Simulation summary

| Formula | Theory | Unit cell dimension a [Å] | Cell length c [Å] | Calculated density [g/cm³] | Nearest-neighbor distance averaged over all atoms [Å] | Minimum first-shell distance around Ga [Å] | Largest Ga–ligand distance in the first coordination shell [Å] | expt. |
|---|---|---|---|---|---|---|---|---|
| InGaO₃ II | DFT (PBEsol) | 3.329 | 12.06 | 6.672 | 1.992 | 1.922 | 1.963 | a = 3.31, c = 12.039 Å (database record of J. Inorg. Nucl. Chem. 30) |